Simulation summary

When Nb3MoRu2 (#123) (-2% biaxial strain in the (001) plane) is calculated with GGA-PBEsol, the volume is 15 Å³/atom. We ran PET-OMat-S (machine-learned potential) on Pu3Al (P4mm) (+1.2% biaxial strain in the (001) plane) and found that its volume is 21 Å³/atom. When C8H7BrSe2 (P-1) is calculated with r2SCAN+D3(BJ)-ATM (remark: without LO-TO splitting), the highest zone-center phonon is 3233 cm-1. When L12 TiPt3 (#221) is calculated with HSE (remark: doubtful: it includes the strain energy of another functional's geometry), the formation energy is -1.0 eV/atom. When KGaBiH (#156) is calculated with HSE, the formation energy is -0.3 eV/atom. When GaAl4AsSb4 (#8) is calculated with r²SCAN, the hole mass (harmonic mean over directions) is 0.193 m_e. When ZrSe2 (R-3m) is calculated with LDA, the elastic constant C33 is 39.52 GPa, the elastic constant C44 is 0.83 GPa and the Poisson's ratio (Hill average) is 0.338. We ran r²SCAN on PtRhNiAl3 (#99) (+1.2% uniaxial strain along [110]) and found that its volume is 13 Å³/atom. When C2H6Hg2O6S2 (C2/c) (at 1.5 GPa) is calculated with rVV10 (remark: without LO-TO splitting), the highest zone-center phonon is 3100 cm-1. We ran HSE on In6Ga2N (#225) (remark: without LO-TO splitting) and found that its highest zone-center phonon is 191 cm-1. When ScTa3 (#225) is calculated with SevenNet-l3i5 (machine-learned potential), the bulk modulus is 141 GPa. We ran HSE on MgZnSiAl2 (I4mm) and found that its density of states within about 0.2 eV of the Fermi level is 0.267 states/eV per atom. When Cu5AgP (#123) is calculated with PET-OMat-S (machine-learned potential) (remark: without LO-TO splitting), the highest zone-center phonon is 314 cm-1. When ZnGe2O5 (P-1) is calculated with AK13, the electron effective mass is 0.33 m_e. We ran r2SCAN+rVV10 on InNbO4 (#18) and found that its computed band gap is 2.7 eV. When HfTa2Se4 (#12) (on the lattice of TiTa2Se4) is calculated with BEEF-vdW, the computed band gap is 0.0 eV. We ran MS1 on Ca5B3O9F (#8) (+6.75% shear strain between [100] and [010]) (remark: doubtful) and found that its hole mass (harmonic mean over directions) is 7.062 m_e. When Ga4Al3P6As (#160) (on the lattice of In4Al3P6As) is calculated with r²SCAN, the mean distance to the nearest neighbour is 2.479 Å and the mean distance from the Ga site to its 4 nearest neighbours is 2.490 Å. We ran EAM (force field) on MgTi3Cu4 (#166) and found that its shear modulus (Hill average) is 29.75 GPa, its Young's modulus (Hill average) is 81.72 GPa, its elastic constant C11 is 183.9 GPa, its elastic constant C12 is 86.09 GPa, its elastic constant C13 is 66.70 GPa and its elastic constant C33 is 166.8 GPa. When ordered Mo0.5W0.5 (#129) is calculated with r²SCAN, the density of states within about 0.2 eV of the Fermi level is 0.481 states/eV per atom and the mean Fermi velocity is 5.356 10⁵ m/s. We ran OFR2 on La4Au3Cu (Pmm2) (remark: doubtful: it includes the strain energy of another functional's geometry) and found that its formation energy is -0.7 eV/atom. We ran PET-MAD-S 1.6 (machine-learned potential) on Sr4BiBr5 (#12) and found that its formation energy is -2.2 eV/atom. When C10H6O6 (#15) (at 3 GPa) is calculated with optB88-vdW, the hole mass (harmonic mean over directions) is 1.987 m_e. When YMnC2 (#63) (spins up-down-up-down) is calculated with r²SCAN (remark: doubtful), the energy relative to the parallel start is 117.6 meV per Mn atom. We ran GGA-PBEsol on Nb3Cr8Zn (P3m1) and found that its formation energy is 0.0 eV/atom. When Fr4AuBr3 (#65) is calculated with PET-MAD-S 1.6+D3(BJ) (machine-learned potential) (remark: doubtful: it relaxed to a cell whose proportions differ from the given one's by over 8%), the volume is 48 Å³/atom. When Ba2PtCu (#38) is calculated with r²SCAN, the bulk modulus is 30 GPa. We ran r²SCAN on Fe3O4 (#63) (at 10 GPa) (remark: not the ground state) and found that its longest distance from Fe to its first shell of neighbours is 2.116 Å and its change in volume is -4.139 %. When Cs2TiBr4I2 (#71) is calculated with LDA (remark: doubtful), the electron effective mass is 1.18 m_e. We ran GGA-PBEsol on Ni2AuCuIn2 (#187) and found that its lowest optical phonon at the zone centre (negative if imaginary) is -55.04 cm⁻¹. We ran GGA-PBEsol on BaAg2InSe4 (#121) (remark: without LO-TO splitting) and found that its highest zone-center phonon is 203 cm-1. We ran DD-r2SCANH on ordered In0.6Al0.4P (#160) and found that its computed smallest direct gap is 2.204 eV. When In0.6Al0.4P (alloy, P63mc) is measured, the band gap is 2.23 eV (nanostructure, 300 K, photoluminescence).